Simulation summary

Formula, Symmetry, Case, Functional, Remark, Highest Γ-point phonon frequency [1/cm], measured
NbAlO4, No. 115, -, MACE-MPA-0 (machine-learned potential), without LO-TO splitting, 690, -
tetragonal perovskite NbKO3, -, -2.25% uniaxial deformation along [110], DFT (PBEsol), without LO-TO splitting, 609, "unstrained NbKO3 (orthorhombic perovskite, Amm2): highest zone-centre phonon 600 cm⁻¹ (ceramic, 300 K, Raman)"
ordered Si0.5Ge0.5, No. 186, "-4.5% biaxial strain parallel to (11-20), zero out-of-plane strain", Tersoff (force field), without LO-TO splitting, 578, "Si0.5Ge0.5 (diamond-type random alloy, Fd-3m): highest zone-centre phonon 490 cm⁻¹ (film, 300 K, Raman scattering)"
monteponite (CdO), -, at 12 GPa, DFT (PBEsol), without LO-TO splitting, 313, "CdO (rocksalt, Fm-3m) at ambient pressure: highest zone-centre phonon 262 cm⁻¹ (infrared measurements)"
Hf2Ba2N3F3, No. 99, -, PET-MAD-S 1.6 (machine-learned potential), doubtful: it relaxed to a cell whose proportions differ from the given one's by over 8%; without LO-TO splitting, 867, -
Al3AsS3, R3m, -, PET-OMat-S (machine-learned potential), without LO-TO splitting, 291, -
LiPd3, No. 221, using the Pd3Sn cell parameters, PET-OMAD-S (machine-learned potential), without LO-TO splitting, 289, -
Sn5Ge4C, No. 160, -, GFN1-xTB (tight binding), without LO-TO splitting, 512, -
Tc2ThSi2, No. 139, +1.6% isotropic strain within the (001) plane, SevenNet-l3i5 (machine-learned potential), without LO-TO splitting, 336, -
CdSiN2, No. 160, +0.5% isotropic strain within the (0001) plane, DFT (PBEsol), without LO-TO splitting, 1058, -
InBr, Pm-3m, -, optB88-vdW, without LO-TO splitting, 31, -
CdZn3Se4, Cm, at 12 GPa, DFT (PBE), without LO-TO splitting, 266, -
ReSeTe, -, "sheet, on the lattice of WSeTe", DFT (PBE), without LO-TO splitting, 261, -
ordered GaSe0.5S0.5, No. 186, "+1.5% biaxial strain parallel to (0001), zero out-of-plane strain", PBE+D3(BJ), without LO-TO splitting, 325, "unstrained GaSe0.5S0.5 (alloy, layered hexagonal, P63/mmc): highest zone-centre phonon 340 cm⁻¹ (Raman spectroscopy)"
rorisite (CaFCl), No. 129, -, DFT (PBEsol), without LO-TO splitting, 340, -
ZnSiN2, No. 160, -, PET-OMat-S+D3(BJ) (machine-learned potential), without LO-TO splitting, 1012, -
Fe4AlLiSe8, No. 216, -, SevenNet-l3i5 (machine-learned potential), without LO-TO splitting, 390, -
Na6SbBi, No. 187, -, DFT (r2SCAN), without LO-TO splitting, 199, -
MoTiGe, No. 189, -, PET-OMat-S (machine-learned potential), without LO-TO splitting, 301, -
tetragonal PtS, -, +3% isotropic strain within the (100) plane, MACE-MPA-0 (machine-learned potential), without LO-TO splitting, 361, -
Sn2ZrPb3O9, No. 25, -, SevenNet-l3i5 (machine-learned potential), without LO-TO splitting, 669, -
InTe-II, -, -, PBE+D3(BJ), without LO-TO splitting, 91, -
CoNiB2, No. 11, -, PET-OMat-S (machine-learned potential), without LO-TO splitting, 739, -
Sn2AuCu2In, No. 107, -, PET-OMat-S (machine-learned potential), without LO-TO splitting, 166, -